When unstrained Ba2LaRuO6 (P-1) is measured, the ordered moment is 1.96 μB (powder, for Ru, neutron diffraction).
Q: What does r2SCAN meta-GGA give for Ba2LaRuO6 (R-3) (+3% uniaxial strain along [0001])?
A: The largest local magnetic moment (spin contribution) is 2.101 μ_B, the energy relative to the unstrained structure is 3.802 meV atom⁻¹ and the uniaxial stress (+ tensile, − compressive) is 2.483 GPa.

Task: estimate the LAK result for MnPtSe4 (C2/m, monoclinic).
Answer: largest local magnetic moment (spin contribution) 3.527 μ_B

Experiment gives unstrained MnSO4 (orthorhombic, Cmcm) an ordered moment of 4.8 μB (for Mn, 4.2 K).
Task: estimate the mBJ result for alpha-MnSO4 (applied [010]–[100] shear of +1.5%).
Answer: largest local magnetic moment (spin contribution) 4.628 μ_B

Q: What does optPBE-vdW give for C12H16Cl2CuN4O2 (P-1, triclinic)?
A: The largest local magnetic moment (spin contribution) is 0.516 μ_B.

Task: estimate the HSE06 hybrid DFT result for Sr2LaRuO6 (P-1, triclinic).
Answer: largest local magnetic moment (spin contribution) 2.216 μ_B and median optical excitation energy 8.582 eV

When CuCl2 (C2/m) is measured, the ordered moment is 0.5 μB (for Cu, at 2 K, by neutron diffraction, on a powder).
Task: estimate the DFT-LDA result for CuCl2 (C2/m, monoclinic) (keeping the CuBr2 lattice).
Answer: largest local magnetic moment (spin contribution) 0.451 μ_B

Task: estimate the HSE06+D3 result for beta-O (R-3m, rhombohedral) (under 1.5 GPa).
Answer: largest local magnetic moment (spin contribution) 0.832 μ_B

In the lab, Ba2NiF6 (I4/mmm) shows an ordered moment of 1.9 μB (tetragonal, for Ni, 4.2 K).
Q: What does mBEEF give for Ba2NiF6 (I4/mmm)?
A: The largest local magnetic moment (spin contribution) is 1.779 μ_B.